DFT results

ordered In₀.₇₅Ga₀.₂₅P (Amm2, #38)
functional: mBEEF
calculated smallest direct gap: 1.078 eV
experiment: In0.75Ga0.25P (P63mc): band gap = 1.6 eV (nanostructure, 10 K, photoluminescence assigned to band-to-band emission)

CdHg3ZnS5 (R3m), at 1 GPa
functional: r2SCAN+D3(BJ)
volume: 23.8 Å³ per atom

Hg₇S₅Te₂ (R3m, #160)
functional: PBEsol
formation energy: -0.15 eV per atom

cubic antiperovskite Mg₃NSb, at 4 GPa
functional: GW (G0W0 from PBE)
calculated smallest direct gap: 1.398 eV
experiment: Mg3NSb (Pm-3m): smallest direct gap = 1.3 eV (film, 295 K, optical absorption onset)

Ag₈In₃Sn (Imm2, #44)
functional: PBEsol
volume: 18.5 Å³ per atom

Ag₂ZnSiTe₄ (I4̄, #82)
functional: PET-OMat-S (machine-learned potential)
lowest optical phonon at the zone centre (negative if imaginary): 26.69 cm⁻¹

Be2ZnHgS4 (P-42m), +1% biaxial strain in the (001) plane, other dimensions held
functional: PBEsol
remark: without LO-TO splitting
highest zone-center phonon: 526 cm⁻¹

Mo3WN8 (P-6m2)
functional: PBEsol
mean electronic relative permittivity: 14.74
long-wavelength refractive index (mean over directions): 3.839

Sr₃La₄O₉ (R3, #146)
functional: r2SCAN
highest zone-centre vibration of the computed cell: 598.3 cm⁻¹

La₃YAg₄Te₈ (P1, #1)
functional: HSE06
mean distance from La to its 9 nearest neighbours: 3.401 Å

SnSi₅ (Imm2, #44), -4.5% uniaxial strain along [001]
functional: GFN1-xTB (tight binding)
energy relative to the unstrained cell: 11.19 meV/atom
uniaxial stress, positive in tension: -3.242 GPa

D022-MgAl₃ (I4/mmm, #139)
functional: r2SCAN
lowest optical phonon at the zone centre (negative if imaginary): 188.3 cm⁻¹

Ca6PtAg (Amm2), +2.25% uniaxial strain along [010], other dimensions held
functional: HSE06
density of states within about 0.2 eV of the Fermi level: 0.594 states/eV per atom
energy relative to the unstrained cell: 2.357 meV/atom
uniaxial stress, positive in tension: 0.964 GPa

Ca₄Bi₆O₁₃ (Amm2, #38), at 10 GPa
functional: MACE-MPA-0+D3(BJ) (machine-learned potential)
volume: 14.5 Å³ per atom

BaCaZnBi₂ (Cmc2₁, #36)
functional: r2SCAN
volume: 33.4 Å³ per atom

HfZrMo2Ge2 (I4mm)
functional: MACE-MPA-0 (machine-learned potential)
elastic constant C44: 78.96 GPa
Poisson's ratio (Hill average): 0.354